First-principles data

galena (PbS) (Fm3̄m), Au on the Pb site (AuPb), 12.5% Au by PBE -> lattice constant a 6.008 Å, average distance from the dopant site to its 6 nearest neighbors 2.950 Å, relative change in volume per atom -0.016 %
BiSbSe₂ (P3m1), neutral Se vacancy (VSe) (site 4 of 6), 36-atom cell, from the pure elements by PBE+D3(BJ) -> energy of formation 1.86 eV
WSTe (R3m) by PBE+D3(BJ) -> lattice constant a 3.327 Å, unit-cell parameter c 19.31 Å, ρ_calc 9.244 g/cc, ⟨d_NN⟩ 2.523 Å, mean W–neighbor distance (6 nearest neighbors) 2.571 Å
Ta2NbC3 (Immm), (001) surface, 9.4 Å film by PBEsol -> ⟨d_NN⟩ 2.160 Å, film thickness t from the outermost nuclear positions 7.900 Å, separation of the closest pair of atoms 2.084 Å
BaSrZrPbO₆ (P4₂/mmc) by MACE-MPA-0 (machine-learned potential) -> C44 58.96 GPa, highest phonon frequency at q = 0 for the cell used in the calculation 726.9 cm⁻¹, Hill-averaged Poisson ratio 0.273, longitudinal sound velocity v_l (polycrystalline) 5.764 km s⁻¹, polycrystalline transverse sound velocity 3.220 km s⁻¹, elastic Debye temperature θ_D 427.2 K
magnesium mercury selenide MgHgSe₂ (P3m1), neutral Mg self-interstitial (Mgᵢ), 36-atom cell by HSE06@PBE -> calculated maximum gap around the Fermi energy 1.103 eV, calculated HOMO-LUMO energy gap ΔE_HL 1.103 eV
aluminum arsenide AlAs, (110) face, 10.1 Å film by RPBE (remark: doubtful: it includes the strain energy of another functional's geometry) -> E_surf 0.66 J/m²
intermetallic PtCu₃(111) slab (Pm3̄m), 10.8 Å film by WC -> E_vac − E_F 5.03 eV
zinc-blende CdO by AM05 -> V/N 16.1 Å3/atom [measured: CdO (Fm-3m): volume 12.94 Å³/atom (diffraction)]
β-MgCl2 (P-3m1) by PBE+D3(BJ) -> ⟨ε_∞⟩ 2.877, zero-frequency electronic refractive index (directional average) 1.696, double refraction (n_e − n_o) -0.075 [measured: MgCl2 (R-3m): refractive index 1.59 (298 K)]
C15b Laves phase MgCu₄Sn, Pd on the Cu site (PdCu), 1 in 16 by PBEsol -> lattice constant a 7.001 Å, average distance from the dopant site to its 6 nearest neighbors 2.563 Å, relative change in volume per atom 1.335 %
InAl2As2Sb (Imm2), (010) surface, 8.5 Å film by PBEsol -> ⟨d_NN⟩ 2.527 Å, film thickness t from the outermost nuclear positions 6.985 Å, separation of the closest pair of atoms 2.442 Å
InGaPAs, slab model of the (112̄0) surface, about 8 Å thick (on the ordered crystal's own axes), with N for the outermost As by PBE -> ionization potential 5.19 eV
Si₅C₃ (Pm), neutral C vacancy (VC) (site 2 of 3), 32-atom cell by PBEsol+D3 -> density of electronic states g(E) within roughly 0.4 eV on either side of the Fermi level 0.144 states/eV per atom
cesium selenide Cs₂Se₃ (Cmc2₁), (100) face, 12.2 Å film by PBE -> calculated smallest valence-to-conduction band gap at the same k-point 0.903 eV
ScBS₃ (I4̄m2) by PBEsol -> formation enthalpy -0.98 eV per atom